hexagonal WSi2 (P6222) / DFT-r2SCAN / bulk/shear modulus ratio 1.43 / longitudinal speed of sound 6.79 km s⁻¹ / transverse sound velocity 4.08 km s⁻¹ / average sound velocity 4.51 km s⁻¹ / Debye temperature 567 K / amorphous limit of the lattice thermal conductivity 1.5 W m-1 K-1 [expt.: WSi2 (I4/mmm): Debye temperature = 715 K]
C4H14Br4N2Pd (P21/c, no. 14) / r2SCAN+rVV10 / bulk/shear modulus ratio 2.24 / longitudinal speed of sound 3.24 km s⁻¹ / transverse sound velocity 1.71 km s⁻¹ / average sound velocity 1.91 km s⁻¹ / Debye temperature 255 K / amorphous limit of the lattice thermal conductivity 0.74 W m-1 K-1
Ba2MgRuO6 (Fm-3m, no. 225) / DFT-r2SCAN (remark: metallic, and in good metals electrons carry most of the heat) / bulk/shear modulus ratio 1.74 / longitudinal speed of sound 6.14 km s⁻¹ / transverse sound velocity 3.50 km s⁻¹ / average sound velocity 3.89 km s⁻¹ / Debye temperature 492 K / amorphous limit of the lattice thermal conductivity 1.3 W m-1 K-1
CsCl-type LaAg / DFT-r2SCAN (remark: metallic, and in good metals electrons carry most of the heat) / bulk/shear modulus ratio 3.08 / longitudinal speed of sound 3.28 km s⁻¹ / transverse sound velocity 1.56 km s⁻¹ / average sound velocity 1.76 km s⁻¹ / Debye temperature 173 K / amorphous limit of the lattice thermal conductivity 0.39 W m-1 K-1 [expt.: Debye temperature = 125 K (cubic, calorimetric)]
SrBiO3 (R-3, no. 148) / DFT-r2SCAN / bulk/shear modulus ratio 2.54 / longitudinal speed of sound 4.55 km s⁻¹ / transverse sound velocity 2.31 km s⁻¹ / average sound velocity 2.59 km s⁻¹ / Debye temperature 302 K / amorphous limit of the lattice thermal conductivity 0.78 W m-1 K-1
HfRe2 (P63/mmc) / DFT-r2SCAN (remark: metallic, and in good metals electrons carry most of the heat) / bulk/shear modulus ratio 3.40 / longitudinal speed of sound 4.65 km s⁻¹ / transverse sound velocity 2.14 km s⁻¹ / average sound velocity 2.41 km s⁻¹ / Debye temperature 278 K / amorphous limit of the lattice thermal conductivity 0.75 W m-1 K-1 [expt.: Debye temperature = 293.8 K (calorimetric, quoted from the same group's earlier work)]
Y5BiP6 (C2/m, no. 12) / DFT-r2SCAN / bulk/shear modulus ratio 1.45 / longitudinal speed of sound 5.85 km s⁻¹ / transverse sound velocity 3.51 km s⁻¹ / average sound velocity 3.88 km s⁻¹ / Debye temperature 404 K / amorphous limit of the lattice thermal conductivity 0.88 W m-1 K-1
(NO2)BF4 (P21/c, no. 14) / r2SCAN+rVV10 / bulk/shear modulus ratio 2.12 / longitudinal speed of sound 3.84 km s⁻¹ / transverse sound velocity 2.07 km s⁻¹ / average sound velocity 2.31 km s⁻¹ / Debye temperature 302 K / amorphous limit of the lattice thermal conductivity 0.86 W m-1 K-1
MoO(HSO4)(SO4) (P21/c, no. 14) / r2SCAN+U+rVV10 / bulk/shear modulus ratio 1.55 / longitudinal speed of sound 4.93 km s⁻¹ / transverse sound velocity 2.90 km s⁻¹ / average sound velocity 3.22 km s⁻¹ / Debye temperature 420 K / amorphous limit of the lattice thermal conductivity 1.1 W m-1 K-1
Sc2PdSn2 (C2/m) / DFT-r2SCAN (remark: metallic, and in good metals electrons carry most of the heat) / bulk/shear modulus ratio 2.59 / longitudinal speed of sound 4.51 km s⁻¹ / transverse sound velocity 2.28 km s⁻¹ / average sound velocity 2.55 km s⁻¹ / Debye temperature 273 K / amorphous limit of the lattice thermal conductivity 0.65 W m-1 K-1
YRu2SiC (Cmcm, no. 63) / DFT-r2SCAN (remark: metallic, and in good metals electrons carry most of the heat) / bulk/shear modulus ratio 2.32 / longitudinal speed of sound 6.46 km s⁻¹ / transverse sound velocity 3.38 km s⁻¹ / average sound velocity 3.78 km s⁻¹ / Debye temperature 457 K / amorphous limit of the lattice thermal conductivity 1.2 W m-1 K-1
CsThS2F (P21/m) / r2SCAN+rVV10 / bulk/shear modulus ratio 2.86 / longitudinal speed of sound 2.93 km s⁻¹ / transverse sound velocity 1.43 km s⁻¹ / average sound velocity 1.61 km s⁻¹ / Debye temperature 152 K / amorphous limit of the lattice thermal conductivity 0.33 W m-1 K-1
Hf3IrAu2Al3 (P-62m, no. 189) / DFT-r2SCAN (remark: metallic, and in good metals electrons carry most of the heat) / bulk/shear modulus ratio 2.07 / longitudinal speed of sound 4.62 km s⁻¹ / transverse sound velocity 2.50 km s⁻¹ / average sound velocity 2.79 km s⁻¹ / Debye temperature 319 K / amorphous limit of the lattice thermal conductivity 0.79 W m-1 K-1
Ag2AuZn5 (I4/mmm, no. 139) / DFT-r2SCAN (remark: metallic, and in good metals electrons carry most of the heat) / bulk/shear modulus ratio 4.16 / longitudinal speed of sound 3.82 km s⁻¹ / transverse sound velocity 1.63 km s⁻¹ / average sound velocity 1.84 km s⁻¹ / Debye temperature 222 K / amorphous limit of the lattice thermal conductivity 0.64 W m-1 K-1
Hf3Ru3GeSi2 (P-62m) / DFT-r2SCAN (remark: metallic, and in good metals electrons carry most of the heat) / bulk/shear modulus ratio 1.92 / longitudinal speed of sound 5.61 km s⁻¹ / transverse sound velocity 3.11 km s⁻¹ / average sound velocity 3.46 km s⁻¹ / Debye temperature 411 K / amorphous limit of the lattice thermal conductivity 1.0 W m-1 K-1
NiRh5Pt4 (P4/mmm, no. 123) / DFT-r2SCAN (remark: metallic, and in good metals electrons carry most of the heat) / bulk/shear modulus ratio 2.26 / longitudinal speed of sound 5.06 km s⁻¹ / transverse sound velocity 2.67 km s⁻¹ / average sound velocity 2.98 km s⁻¹ / Debye temperature 367 K / amorphous limit of the lattice thermal conductivity 0.99 W m-1 K-1
AlPTe4 (P-42c, no. 112) / r2SCAN+rVV10 / bulk/shear modulus ratio 2.37 / longitudinal speed of sound 2.52 km s⁻¹ / transverse sound velocity 1.31 km s⁻¹ / average sound velocity 1.46 km s⁻¹ / Debye temperature 134 K / amorphous limit of the lattice thermal conductivity 0.27 W m-1 K-1
Ag2Cr3TaS8 (R-3m) / DFT-r2SCAN / bulk/shear modulus ratio 3.04 / longitudinal speed of sound 4.99 km s⁻¹ / transverse sound velocity 2.38 km s⁻¹ / average sound velocity 2.68 km s⁻¹ / Debye temperature 298 K / amorphous limit of the lattice thermal conductivity 0.75 W m-1 K-1
Sr2AgBi2 (C2/m, no. 12) / r2SCAN+rVV10 (remark: metallic, and in good metals electrons carry most of the heat) / bulk/shear modulus ratio 2.06 / longitudinal speed of sound 2.96 km s⁻¹ / transverse sound velocity 1.61 km s⁻¹ / average sound velocity 1.79 km s⁻¹ / Debye temperature 168 K / amorphous limit of the lattice thermal conductivity 0.34 W m-1 K-1
Ba2Pt6GaB (R-3m, no. 166) / DFT-r2SCAN (remark: metallic, and in good metals electrons carry most of the heat) / bulk/shear modulus ratio 4.55 / longitudinal speed of sound 3.45 km s⁻¹ / transverse sound velocity 1.42 km s⁻¹ / average sound velocity 1.61 km s⁻¹ / Debye temperature 178 K / amorphous limit of the lattice thermal conductivity 0.48 W m-1 K-1
SrCaCoN2 (C2/m) / DFT-r2SCAN / bulk/shear modulus ratio 2.00 / longitudinal speed of sound 4.55 km s⁻¹ / transverse sound velocity 2.49 km s⁻¹ / average sound velocity 2.78 km s⁻¹ / Debye temperature 321 K / amorphous limit of the lattice thermal conductivity 0.80 W m-1 K-1
Ni5InGa2 (I4/mmm, no. 139) / DFT-r2SCAN (remark: metallic, and in good metals electrons carry most of the heat) / bulk/shear modulus ratio 3.56 / longitudinal speed of sound 5.08 km s⁻¹ / transverse sound velocity 2.30 km s⁻¹ / average sound velocity 2.59 km s⁻¹ / Debye temperature 334 K / amorphous limit of the lattice thermal conductivity 1.0 W m-1 K-1
La4AuIn3 (P4/mmm, no. 123) / DFT-r2SCAN (remark: metallic, and in good metals electrons carry most of the heat) / bulk/shear modulus ratio 2.64 / longitudinal speed of sound 3.25 km s⁻¹ / transverse sound velocity 1.63 km s⁻¹ / average sound velocity 1.83 km s⁻¹ / Debye temperature 175 K / amorphous limit of the lattice thermal conductivity 0.38 W m-1 K-1
CaRh3Si2 (Imma, no. 74) / DFT-r2SCAN (remark: metallic, and in good metals electrons carry most of the heat) / bulk/shear modulus ratio 1.86 / longitudinal speed of sound 6.34 km s⁻¹ / transverse sound velocity 3.55 km s⁻¹ / average sound velocity 3.95 km s⁻¹ / Debye temperature 468 K / amorphous limit of the lattice thermal conductivity 1.2 W m-1 K-1